## 24R-ZnS, +3% biaxial strain in the (11-20) plane
PET-OMat-S (machine-learned potential) results
E_strain: 14.57 meV per atom
mean in-plane stress σ∥ (positive = tensile): 3.768 GPa

## Al3Hf3C5 (P63/mmc, no. 194)
PBEsol results
a-axis lattice constant: 3.308 Å
c lattice constant: 27.26 Å
calculated density: 8.700 g/cm3
mean NN distance: 2.121 Å

## AlGa3Bi4 (P-43m)
LAK results
N(E) within ~0.2 eV of EF: 0.041 states/eV per atom

## PbRbI2Br (Pmmm, no. 47), at 3 GPa
r²SCAN results
directionally averaged hole effective mass (harmonic mean): 0.320 m0

## In2Zn2O5 (P63/mmc, no. 194)
PBEsol results
mean atomic volume: 12.9 Å^3/atom

## VSrKO4 (Pnma, no. 62), -1.5% biaxial strain in the (100) plane
rSCAN results
remark: doubtful
electron effective mass m*: 7.35 m0

## Fe2BaS3 (Cmcm, no. 63)
PBE results
mean atomic volume: 20.1 Å^3/atom
lab value: volume = 21.70 Å³/atom (diffraction)

## rutile RuO2, +2.4% biaxial strain in the (001) plane
WC results
N(E) within ~0.2 eV of EF: 0.690 states/eV per atom

## Ge-III
MS2 results
calculated Eg^dir: 0.508 eV

## Mn2SrBa2O7 (I4/mmm, no. 139)
PBE+U results
mean atomic volume: 13.8 Å^3/atom

## Al9Co2Eu (P6/mmm, no. 191)
MACE-MPA-0 (machine-learned potential) results
mean atomic volume: 17.4 Å^3/atom
lab value: volume = 17.40 Å³/atom (293 K, diffraction)

## NiAs-type CrSb, at 5 GPa
PBEsol results
net magnetization: 1.24 Bohr magnetons per atom